Calculations on Rb3CoCl5 [I4/mcm] with r²SCAN+U+rVV10 yield a closest Co–Cl contact distance of 2.26 Å and a closest Rb–Cl contact distance of 3.21 Å.
With r²SCAN+U, we obtain for Na₄MgNi₄O₁₀ (sodium magnesium nickel oxide) [P1] a me* (DOS) of 1.9 m0, an effective density of states in the conduction band at 300 K of 6.7e+19 per cm³, an energy separation to the next conduction band of the same spin of 0.10 eV, an opposite-spin CB edge relative to the overall CB minimum of 0.29 eV, a mh* of 10 m0 and a density-of-states mass md* for holes of 8.1 m0.
With DFT (r2SCAN), we obtain for MoMn4Ir [F-43m] an imaginary part of the interband dielectric function at 0.5 eV of 86, an imaginary part of the interband dielectric function at 0.75 eV of 65, an imaginary part of the interband dielectric function at 1 eV of 44, an imaginary part of the interband dielectric function at 1.25 eV of 50, an imaginary part of the interband dielectric function at 1.5 eV of 50 and an imaginary part of the interband dielectric function at 2 eV of 37.
Calculations on Hf2IrPd [Cmcm] with DFT (r2SCAN) yield a Vzz(Pd) of -5.63 ×10²¹ V/m², a η of the EFG at Pd of 0.53, an absolute value of the nuclear quadrupole coupling constant of palladium of 89.8 MHz and a highest nuclear quadrupole resonance frequency of palladium of 25.7 MHz.
Calculations on rocksalt LaP [Fm-3m] with r²SCAN+rVV10 yield a DOS at the Fermi level of 0.016 per eV per atom.
Calculations on Pt₇InP₂ (platinum indium phosphide) [I4/mmm] with DFT (r2SCAN) yield a ΔHf of -0.45 eV atom⁻¹.
Calculations on NiSeO₄ [C2/c] with r²SCAN+U yield a cell volume per atom of 13.9 Å3/atom. Experimentally, NiSeO4 (Cmcm) has a volume of 11.58 Å³/atom (diffraction).
Calculations on Cu₂PdGa intermetallic [P4/mmm] with DFT (r2SCAN) yield an abs. cross section per particle volume (small sphere in water, 400–700 nm) of 21 μm²/μm³ and an abs. cross section per particle volume (small sphere in water, 700–1350 nm) of 4.4 μm²/μm³.
With DFT (r2SCAN), we obtain for GaAlS3 [Pnma] a ΔE(VB1–VB2) of 0.02 eV.
Calculations on TaPtSe₅ (tantalum platinum selenide) [Cmcm] with r²SCAN+rVV10 yield a reflectance at 450 nm of 42 %, a reflectance at 550 nm of 41 %, a reflectance at 633 nm of 42 % and a reflectance at 650 nm of 42 %.
Calculations on SrMo₆Te₆ (strontium molybdenum telluride) [P-6] with r²SCAN+rVV10 yield an abs. cross section per particle volume (small sphere in water, 400–700 nm) of 6.9 μm²/μm³ and an abs. cross section per particle volume (small sphere in water, 700–1350 nm) of 1.8 μm²/μm³.
With r²SCAN+rVV10, we obtain for PdRh₂Te₆ (palladium rhodium telluride) [P-31m] a mean Pd Bader volume of 18.4 Å3, a mean Rh Bader volume of 17.7 Å3 and a mean Te Bader volume of 27.3 Å3.